Ba2CuTeSe6 in I4/m was studied in LAK, where its D(E) averaged from about 0.2 eV below to about 0.2 eV above EF equals 0.223 states/eV per atom.
An atomically thin sheet of BrNSn2 was studied in r²SCAN, where its ionization potential equals 5.55 eV.
Within rev-vdW-DF2, MnPS3 in C2/m (+1.5% biaxial strain in the (001) plane) is found to have a distance from sulfur to the furthest atom in its first coordination sphere of 2.052 Å and an εzz (z normal to the (001) plane) of -0.598 %.
BiSbSeTe2 in Imm2 was studied in PBE, where its heat of formation equals -0.04 eV/atom.
Within SevenNet-l3i5 (machine-learned potential), CdZn2S3 in P3m1 is found to have a mean atomic volume of 22.1 Å^3/atom.
Within HSE06@PBE, Ge3N8Si2Sn in Pm (biaxially strained by +1% in the (001) plane) is found to have a theoretical band gap of 3.54 eV.
ReC2 (rhenium carbide) in P63/mmc was studied in PBE, where its D(E) averaged from about 0.2 eV below to about 0.2 eV above EF equals 0.384 states/eV per atom.
Within PBEsol, LaB6 (lanthanum boride) in Pm-3m is found to have a crystal density of 4.803 g/cm³, a mean nearest-neighbour distance of 1.847 Å, a cell length a of 4.130 Å and an average of the 24 shortest interatomic distances from the La site of 3.034 Å. In experiments on it, the density is 4.76 g/cm³ and a = 4.157 Å (diffraction).
Within PBEsol, AgMnO2 (silver manganese oxide) in R-3m is found to have a net spin moment of 0.56 Bohr magnetons per atom.
intermetallic NbW in Cmmm (at 9 GPa) was studied in PBEsol, where its D(E) averaged from about 0.2 eV below to about 0.2 eV above EF equals 0.576 states/eV per atom.
marshite (CuI) was studied in PBEsol (remark: doubtful), where its static dielectric constant ε0 equals 7.7. In experiments on it, the static permittivity is 6.5 (experimental value quoted from Hanson et al.).
C15 Al2Ca (at 0.5 GPa) was studied in LDA, where its D(E) averaged from about 0.2 eV below to about 0.2 eV above EF equals 0.476 states/eV per atom.
TiZrS4 in P3m1 was studied in GLLB-SC, where its electron effective mass m* equals 1.00 m_0.
Within PBE+D3(BJ), 2H-NbS2 is found to have a lowest ω_opt(Γ) (< 0 if imaginary) of 20.37 1/cm.
Within LDA, NaGaF4 (sodium gallium fluoride) in R-3m is found to have a crystal density of 4.410 g/cm³, a mean nearest-neighbour distance of 2.020 Å, a cell length a of 3.579 Å, a length of lattice vector c of 17.17 Å and an average of the 8 shortest interatomic distances from the Ga site of 2.052 Å.
Within PBE, Ag2Ba2CSe in P-6m2 is found to have an elastic stiffness c11 of 71.88 GPa, an elastic stiffness c12 of 75.29 GPa, an elastic stiffness c13 of 25.43 GPa, an elastic stiffness c33 of 62.41 GPa and an elastic stiffness c44 of 20.89 GPa.
SnSrHf2O6 (tin strontium hafnium oxide) in Amm2 was studied in LDA (remark: without LO-TO splitting), where its ω_max(Γ) equals 801 1/cm.
Within PBEsol, GaAlP2 in P3m1 is found to have a static dielectric constant ε0 of 11.6.
Ga3AlAs4 (gallium aluminum arsenide) in P3m1 (uniaxially strained by +0.75% along [0001]) was studied in PBEsol, where its average transverse strain equals -0.136 %.
HfLaLiO6Ti in F-43m was studied in SevenNet-l3i5 (machine-learned potential), where its heat of formation equals -3.06 eV/atom.
GeSiTiZr in Pmm2 (uniaxially strained by -3% along [100]) was studied in PET-OMat-S (machine-learned potential), where its total energy per atom referenced to zero strain equals 1.306 meV/atom and its uniaxial stress σ (positive in tension) equals -2.044 GPa.
intermetallic Nb3Sn in P63/mmc was studied in PBE (remark: doubtful: it includes the strain energy of another functional's geometry), where its heat of formation equals -0.01 eV/atom. In the lab, NbSn0.3333 (alloy, Pm-3n) shows a formation enthalpy of -21.59 kJ/mol (298 K, Knudsen effusion mass spectrometry at high temperature).
Within PBEsol+D3, anti-Ruddlesden–Popper Ba4As2O in I4/mmm (+1.6% biaxial strain in the (100) plane) is found to have an electron effective mass m* of 0.20 m_0.
MgCdSn2O6 (magnesium cadmium tin oxide) in R3 (at 9 GPa) was studied in PBE, where its volume change equals -5.979 %.
Within RPBE, L12 MnZn3 in Pm-3m (spins ferromagnetic) (remark: doubtful: it includes the strain energy of another functional's geometry) is found to have a heat of formation of -0.02 eV/atom.
Gd4Zn5Ge6 (gadolinium zinc germanide) in Cmc21 was studied in PBE+U, where its maximum local spin moment equals 6.900 Bohr magnetons.
ZnSiO3 in C2/m was studied in rigid-ion Morse (force field) (remark: doubtful: it relaxed to a cell whose proportions differ from the given one's by over 8%), where its mean atomic volume equals 10.8 Å^3/atom. Experimentally, ZnSiO3 (C2/c) has a volume of 11.05 Å³/atom (diffraction).
Within PBEsol, Hg2STe in P3m1 (using the Cd2STe cell parameters) (remark: without LO-TO splitting) is found to have an ω_max(Γ) of 245 1/cm.
Pb2ZrVS6 (lead zirconium vanadium sulfide) in P-3m1 was studied in PBE, where its heat of formation equals -0.78 eV/atom.
Within GFN1-xTB (tight binding), GeSi5N8 in I-4 (-1% biaxial strain in the (110) plane) is found to have a total energy per atom referenced to zero strain of 2.643 meV/atom and a mean in-plane stress σ∥ (positive = tensile) of -4.006 GPa.
Within rev-vdW-DF2, GeSnTe4 in Cmc21 (biaxially strained by +1.5% in the (010) plane) is found to have a distance from tin to the furthest atom in its first coordination sphere of 3.087 Å.
Fe2Pt3Ni3 in Pmmm was studied in PBE, where its net spin moment equals 1.17 Bohr magnetons per atom.